First-principles data

## LiNbO3-type ZnGeO3 [R3c]
DFT-PBE results
computed VBM–CBM gap: 1.32 eV

## ordered Cd0.5Zn0.5Te [Pmn21], +1% isotropic strain within the (001) plane
DFT-PBE results
volume per atom: 33.2 Å³ per atom

## Ga6AsSb5 [P3m1]
SevenNet-0 (machine-learned potential) results
Voigt–Reuss–Hill shear modulus: 17.24 GPa
VRH Young's modulus: 45.58 GPa
C11: 67.22 GPa
C12: 31.22 GPa
C13: 29.15 GPa
C33: 70.60 GPa

## L12 PdCu3 [Pm-3m], started as P4/mmm (form 2)
DFT-PBE results
remark: doubtful
average Fermi velocity: 6.314 10⁵ m/s

## Ba3ZrTi2O9 [P4/mmm], -0.5% isotropic strain within the (001) plane
PET-MAD-S 1.6 (machine-learned potential) results
volume per atom: 13.4 Å³ per atom

## rhombohedral BaTiO3 [R3m], +3% biaxial strain in the (0001) plane
PET-OMAD-S (machine-learned potential) results
volume per atom: 13.4 Å³ per atom
expt.: unstrained BaTiO3 (R3m): volume 12.84 Å³/atom (diffraction)

## AlB2-type TiB2
DFT-r2SCAN results
DOS near EF (about ±0.2 eV): 0.135 states/eV per atom
Voigt–Reuss–Hill shear modulus: 267.4 GPa
VRH Young's modulus: 597.5 GPa
C11: 678.5 GPa
C12: 66.53 GPa
C13: 101.3 GPa
expt.: shear modulus 263 GPa, Young's modulus 529 GPa (ceramic), C11 690 GPa (hexagonal, single crystal, 298 K), C12 48 GPa (single crystal, dynamic resonance), C13 95.25 GPa (single crystal, 300 K)

## cubic SrVO3, moments aligned ferromagnetically
DFT (LDA) results
heat of formation: -3.16 eV/atom